formula, space group, case, theory, remark, result, expt.
CoCu, P3m1, +1% biaxial strain in the (0001) plane, MEAM (force field), -, atomic volume 11.7 Å^3/atom, -
rhombohedral Cr4 N5 Zr1, R-3m, -, r2SCAN, -, magnetization M 1.11 Bohr magnetons per atom, -
orthorhombic As6 B5 In1, Amm2, external pressure of 6 GPa, RPBE, -, density of states N(E) averaged over approximately EF ± 0.4 eV 0.143 states/eV per atom, -
Au2CrF6, P42/mnm, -, PBE+U, -, largest local spin magnetic moment μ_spin 2.920 Bohr magnetons, -
hexagonal ordered Ba0.5Sr0.5ZrS3, P-6m2, external pressure of 0.5 GPa, PBE, -, atomic volume 25.1 Å^3/atom, -
InTe, P63/mmc, -3.6% biaxial strain in the (0001) plane, PBEsol+D3(BJ), -, lowest zone-center optical phonon frequency (negative if imaginary) 21.87 cm⁻¹, -
trigonal Fe1 Ni3 Si2, P-3m1, external pressure of 3 GPa, PBE, -, dilatation ΔV/V -1.484 %, -
Hf2Ni3Si4, Cmce, +3% biaxial strain in the (001) plane, PBEsol, -, atomic volume 13.7 Å^3/atom, -
wurtzite InSb, P63mc, -, r2SCAN, -, lowest zone-center optical phonon frequency (negative if imaginary) 32.31 cm⁻¹, -
Cu2Sb-type Fe2As, -, "+1.5% (001) biaxial strain, out-of-plane dimension fixed", PBE, -, density of states N(E) averaged over approximately EF ± 0.2 eV 0.893 states/eV per atom; spin polarization ratio near the Fermi energy -66.35 %; largest local spin magnetic moment μ_spin 2.607 Bohr magnetons; mean in-plane stress (negative in compression) 3.710 GPa, "unstrained Fe2As (Cu2Sb type, P4/nmm): ordered moment 1.28 μB (for Fe, site M(I))"
hexagonal ordered Si0.5Sn0.5, P63/mmc, -, PBE, -, bulk elastic modulus 59 GPa, -
monoclinic ordered In0.75Al0.25Sb0.5As0.5, C2, under biaxial strain of +1.6% in the (100) plane, PBEsol, -, atomic volume 30.0 Å^3/atom, -
A15 Nb3Al, Pm-3n, -, PET-OMat-S (machine-learned potential), -, atomic volume 17.7 Å^3/atom, -
InAlO3, R32, -, PBE, -, mass density 5.777 g/cm³; mean nearest-neighbour (NN) spacing 1.991 angstrom; cell parameter a 5.240 angstrom; cell parameter along the c axis 13.76 angstrom; In-site bond length averaged over the 6 nearest neighbours 2.205 angstrom, -
orthorhombic Al1 O4 Ta1, Cmc21, -, PBE, -, atomic volume 12.1 Å^3/atom, Al1 O4 Ta1 (C2/m): volume 11.73 Å³/atom (diffraction)
ordered In0.5Ga0.5S, -, "freestanding sheet, keeping the InGaSe2 lattice", MS2, doubtful, ionization potential (IP) 6.40 eV, -
AlN, F-43m, +1.5% uniaxial strain along [111], MEAM (force field), -, elastic strain energy 1.893 meV/atom; uniaxial stress (tension positive) 3.937 GPa, -
α-quartz SiO2, P3221, "+2% (0001) biaxial strain, out-of-plane dimension fixed", PET-OMAD-S+D3(BJ) (machine-learned potential), -, elastic strain energy 2.532 meV/atom; mean in-plane stress (negative in compression) 1.608 GPa, -
rhombohedral As4 In5 N1, R3m, -, MACE-MPA-0 (machine-learned potential), -, G_Hill 19.63 GPa; E_Hill 53.04 GPa; elastic constant C11 87.81 GPa; elastic constant C12 47.93 GPa; elastic constant C13 38.51 GPa; elastic constant C33 108.2 GPa, -
monoclinic S4 Sn1 Ta1, P2/m, -, r2SCAN+D3(BJ), -, density of states N(E) averaged over approximately EF ± 0.2 eV 0.399 states/eV per atom, -
monoclinic Cd1 O3 Sn1, C2/m, -, mBJ, -, theoretical minimum vertical band gap 2.697 eV, Cd1 O3 Sn1 (Pnma): band gap 3.0 eV (powder)
trigonal Bi1 Ga1 Ge2 Te5, P3m1, -, rev-vdW-DF2, -, formation energy -0.14 eV/atom, -
monoclinic Ir1 Pt3 Si4, Pm, -, MACE-MPA-0 (machine-learned potential), -, atomic volume 15.0 Å^3/atom, -
trigonal ordered CuCl0.5Br0.5, P3m1, under biaxial strain of +0.8% in the (0001) plane, PET-MAD-S 1.6 (machine-learned potential), -, atomic volume 21.0 Å^3/atom, -